Calculated properties

At the PBE level, Si [I-43m] (at 2 GPa) shows a V/N of 22 Å³/atom. Experimentally, Si (Fd-3m) at ambient pressure has a volume of 20.02 Å³/atom (diffraction). At the SevenNet-0 (machine-learned potential) level, K₂TaNbO₆ [R3m, No. 160] shows a V/N of 13 Å³/atom.